Computed values

compound  space group  system  functional  remark  result  expt.
Si  Pm-3m  -  AM05  -  average DOS within approximately ±0.2 eV of the Fermi level 0.419 states/eV per atom; mean carrier speed at the Fermi energy 13.23 10⁵ m/s  -
ZrReS4  P-6m2, #187  -  DFT-PBE  doubtful: it includes the strain energy of another functional's geometry  formation enthalpy -0.84 eV per atom  -
Mo3ZrS8  P-6m2, #187  -  r2SCAN+rVV10  doubtful: it includes the strain energy of another functional's geometry  formation enthalpy -1.13 eV per atom  -
PdPt3Si4  I4mm, #107  -  MACE-MPA-0 (machine-learned potential)  -  lowest zone-centre optic mode frequency (negative when imaginary) 69.04 cm-1  -
BaSrZrTiO6  F-43m, #216  -  DFT-PBE  -  formation enthalpy -3.18 eV per atom  -
Ni3AgAl4  Cmmm, #65  (001) plane strained biaxially by -1.5%  DFT-PBEsol  doubtful  energy relative to the unstrained structure 3.138 meV per atom  -
trigonal tellurium  -  (0001) plane strained biaxially by -1%  PET-MAD-S 1.6+D3(BJ) (machine-learned potential)  without LO-TO splitting  highest phonon wavenumber at q = 0 (without LO–TO splitting) 135 cm-1  unstrained Te (crystalline tellurium, P3121): highest zone-centre phonon = 142 cm⁻¹ (Raman scattering)
W2S3Se  Pmm2  +1% uniaxial strain along [001]  PET-OMAD-S+D3(BJ) (machine-learned potential)  -  lowest zone-centre optic mode frequency (negative when imaginary) 30.98 cm-1  -
double perovskite strontium magnesium tungstate  I4/m, #87  ε = +1% along [001], all other strain components zero  DFT (LDA)  -  me* 1.14 m₀  -
BaSrZr2O6  Pmm2, #25  +1.5% [001] uniaxial strain  DFT-PBEsol  -  me* 0.59 m₀  -
Rb2Cr2O3F2  Cm, #8  -  PBE+U  -  formation enthalpy -2.27 eV per atom  -
rhombohedral barium titanium oxide  -  -  SevenNet-l3i5+D3(BJ) (machine-learned potential)  -  total energy with respect to the C2221 structure -6.75 meV per atom  -